Calculations on BaO5Y2Zn [#62] with PBE0 yield a high-frequency relative permittivity of 3.96.
Calculations on hexagonal close-packed Tl with PBEsol yield a single-crystal elastic constant C33 of 59.2 GPa, a single-crystal elastic constant C44 of 9.0 GPa and a single-crystal elastic constant C66 of 4.0 GPa. Measurements on it find a C33 of 52.8 GPa (hexagonal, single crystal, 298 K, adiabatic), a C44 of 7.3 GPa (hexagonal, single crystal, 298 K, adiabatic) and a C66 of 2.7 GPa (hexagonal, single crystal, 298 K).
With BEEF-vdW, we obtain for 3R-CuFeO2 a volume of 12 Å³ per atom. Measurements on CuFeO2 (R-3m) find a volume of 11.41 Å³/atom (diffraction).
Calculations on HgTe [#216] with PBE0 yield a unit-cell edge length a of 6.557 Å. Experimentally, it has a = 6.429 Å (sphalerite, 298 K).
Calculations on Ba2InTe5Y [#36] with LAK yield an E_form of -1.5 eV per atom.
With vdW-DF-cx, we obtain for O2Ru [#136] a volume of 10 Å³ per atom. In experiments on it, the volume is 10.46 Å³/atom (diffraction).
With MS2, we obtain for sulvanite Cu3NbS4 [P-43m] a unit-cell edge length a of 5.465 Å. Measurements on Cu3NbS4 (P-43m) find a = 5.5 Å (294 K, diffraction).
Calculations on Al2CuO4 spinel (r²SCAN-relaxed geometry) with RPA yield an E_form of -2.6 eV per atom. Experiment gives Al2CuO4 (Fd-3m) a formation enthalpy of -1824 kJ/mol (powder, DSC of the reaction with CO).
With r2SCAN+U, we obtain for FeMo2O8Rb [#164] (remark: without LO-TO splitting) a highest phonon wavenumber at q = 0 (without LO–TO splitting) of 984 cm-1.
With r2SCANh, we obtain for zinc-blende BP [#216] a static relative permittivity of 8. When it is measured, the static permittivity is 11 (cubic, 298 K).
With vdW-DF3-opt2, we obtain for B1 ClRb a unit-cell edge length a of 6.535 Å. When it is measured, a = 6.58 Å (rock-salt, 298 K).
With r2SCAN+D4, we obtain for CdEuGeS4 [#40] a volume of 24 Å³ per atom.
With r2SCAN+rVV10, we obtain for fluorite-type AuGa2 an E_form of -0.2 eV per atom.
Calculations on CdMoO6Te [#113] with AM05 yield a theoretical minimum vertical gap between the valence and conduction bands of 3.29 eV. In the lab, it shows a band gap of 3.59 eV (tetragonal).
Calculations on B1 HLi with vdW-DF-cx yield a shear modulus of a randomly oriented polycrystal of 41.9 GPa, an E_iso of 89.2 GPa, an isotropic Poisson ratio ν of 0.0641, a single-crystal elastic constant C11 of 80.8 GPa, a single-crystal elastic constant C12 of 10.7 GPa and a single-crystal elastic constant C13 of 10.7 GPa. When HLi (Fm-3m) is measured, the shear modulus is 36.5 GPa (polycrystal, 298 K, 7Li isotope, Voigt average of single-crystal constants, ultrasound), the Young's modulus is 76 GPa (polycrystal, 298 K, 7Li isotope, ultrasound), the Poisson's ratio is 0.089 (powder, ultrasonic pulse-echo), the C11 is 65.31 GPa (single crystal, 298 K, natural Li isotopes, adiabatic) and the C12 is 14.85 GPa (single crystal, 298 K, natural Li isotopes, adiabatic).
Calculations on pyrite-type RuSe2 with PBE yield an E_form of -0.4 eV per atom. In experiments on it, the formation enthalpy is -175.3 kJ/mol, or -0.6056 eV/atom (298.15 K, weighted average of second- and third-law evaluations, selenium vapour pressure).
Calculations on hedenbergite (CaFeO6Si2) with PBEsol yield a single-crystal elastic constant C33 of 194 GPa, a single-crystal elastic constant C44 of 56.1 GPa and a single-crystal elastic constant C66 of 61.4 GPa.
With BLYP, we obtain for aeschynite-type CaO6Ta2 a volume of 13 Å³ per atom. In experiments on it, the volume is 12.41 Å³/atom (diffraction).
Calculations on L12 ErPt3 with PBEsol yield an E_form of -1.1 eV per atom. Experimentally, it has a formation enthalpy of -374.4 kJ/mol (powder, direct synthesis calorimetry).
Calculations on AuITe [#14] (geometry from r2SCAN plus rVV10 nonlocal correlation) with HSE06 yield a theoretical band gap Eg of 1.4 eV. Experiment gives it an optical gap of 0.9 eV (approximate value, spectral reflectance).
With PBE, we obtain for B4Fe3GdO12 [#155] a volume of 10 Å³ per atom. When B4Fe3GdO12 (R32) is measured, the volume is 9.87 Å³/atom (297 K, diffraction).
With B3LYP, we obtain for NaO5V2 [#59] (remark: in its own antiferromagnetic order) a net magnetic moment μ of 0.0 μB per atom.
With LAK, we obtain for ICl [P21/c] a volume of 36 Å³ per atom. In the lab, it shows a volume of 35.72 Å³/atom (diffraction).
With r2SCAN, we obtain for ZnSb2O6 [P42/mnm] a unit-cell edge length a of 4.676 Å and a c of 9.283 Å. Measurements on it find a = 4.66, c = 9.24 Å (tetragonal).
With r2SCAN, Reuss's bound, as under hydrostatic pressure, we obtain for 2H-MoSe2 [P63/mmc] a K0 of 18 GPa. Measurements on it find a bulk modulus of 45.7 GPa (2H, high-pressure X-ray diffraction).
With LDA, we obtain for rock-salt HfC [Fm-3m] a single-crystal elastic constant C33 of 570 GPa, a single-crystal elastic constant C44 of 179 GPa and a single-crystal elastic constant C66 of 179 GPa. In experiments on it, the C44 is 180 GPa.
With BEEF-vdW, we obtain for 1T-PtS2 [#164] (remark: without LO-TO splitting) a highest phonon wavenumber at q = 0 (without LO–TO splitting) of 319 cm-1. As measured, PtS2 (P-3m1) has a highest zone-centre phonon of 343 cm⁻¹ (film, Raman).
With RPBE, we obtain for tetragonal Cd3P2 a unit-cell edge length a of 8.979 Å and a c of 12.626 Å. As measured, it has a = 8.746, c = 12.28 Å (tetragonal).
With SCAN, we obtain for chalcopyrite As2CdSn a single-crystal elastic constant C33 of 76.6 GPa, a single-crystal elastic constant C44 of 34.4 GPa and a single-crystal elastic constant C66 of 34.0 GPa.
With r2SCAN+rVV10, we obtain for strontium hexaferrite (Fe12O19Sr) a theoretical band gap Eg of 0.8 eV. As measured, it has a smallest direct gap of 1.7 eV.
With PET-OMATPES (a learned potential that was trained on r2SCAN), at its own relaxed structure and not DFT's, we obtain for In2Te3 [#44] an E_form of -0.5 eV per atom. In the lab, In2Te3 (cubic, F-43m) shows a formation enthalpy of -191.6 kJ/mol, or -0.3972 eV/atom (298 K).
Calculations on triclinic CuWO4 [P-1] with vdW-DF-cx (remark: in its own antiferromagnetic order) yield a net magnetic moment μ of 0.0 μB per atom.